Simulation summary

At the HSE12 level, Ga2NiY in R-3m (on the lattice of YNiSi2) shows a computed band gap of 0.00 eV.
According to r2SCAN+SOC, TiTaGe2 in Pmmm has a computed band gap of 0.00 eV.
According to PBEsol, AlGa3N3Sb in Cm (-2.4% biaxial strain in the (001) plane) has a computed band gap of 0.00 eV.
According to PET-OMat-S (machine-learned potential), Sn5Se3Te2 in Immm has a lowest q = 0 optical phonon frequency ν_opt (minus sign if imaginary) of -56.71 1/cm.
According to r²SCAN, AlAgSiO4 in I-4 (remark: doubtful) has a hole effective mass mh* harmonically averaged over directions of 2.914 mₑ.
According to HISS+SOC, Y4Ba3O9 in R3 has a computed band gap of 5.48 eV. In the lab, it shows a band gap of 5.59 eV (powder, diffuse reflectance).
According to mBEEF, Hg2ZnTe3 in I212121 (remark: doubtful: it includes the strain energy of another functional's geometry) has a formation energy of -0.19 eV per atom.
At the r²SCAN level, SnCa8GeP2 in I4/mmm (at 3 GPa) shows a volume per atom of 27.8 Å3/atom.
According to AM05, ZnCa in Pm-3m (remark: without LO-TO splitting) has a highest-frequency Γ mode without LO–TO splitting of 165 1/cm.
At the r²SCAN level, zinc oxide in I4cm (-4.5% biaxial strain in the (110) plane, other dimensions held) shows an average nearest-neighbor distance of 1.848 Å, a shortest center-to-vertex distance in the O coordination polyhedron of 1.837 Å and a distance from O to its farthest first-shell neighbor of 1.966 Å.
According to PET-OMat-S (machine-learned potential), Zn2HgMgS4 in I-42m has a Hill shear modulus of 24.46 GPa, a Young's modulus E in the Hill approximation of 64.62 GPa, a single-crystal elastic constant C11 of 78.39 GPa, a single-crystal elastic constant C12 of 49.49 GPa, a single-crystal elastic constant C13 of 50.54 GPa and a single-crystal elastic constant C33 of 83.52 GPa.
At the PBEsol level, HgCd4S3Te2 in R3m (+6.75% shear strain between [11-20] and [1-100]) (remark: doubtful: differences from other cells or methods may come from unequal k-meshes, smearings or other settings) shows a lowest q = 0 optical phonon frequency ν_opt (minus sign if imaginary) of 19.73 1/cm.
According to HSE06, Ga2RhZn3 in Immm has a formation energy of -0.26 eV per atom.
According to HSE06, W2TaNbSi2 in Fmm2 has a Debye temperature ΘD from the average sound velocity of 413.9 K.
At the PBEsol level, Ti3Si4C7 in R3m (-1% biaxial strain in the (10-10) plane) (remark: doubtful) shows a relative permittivity εr (electronic contribution, averaged over directions) of 12.83 and a long-wavelength refractive index n∞ averaged over polarisation directions of 3.582.
According to r²SCAN, Zn6Hg2S5Se3 in P3m1 has an electron effective mass m* of 0.11 mₑ.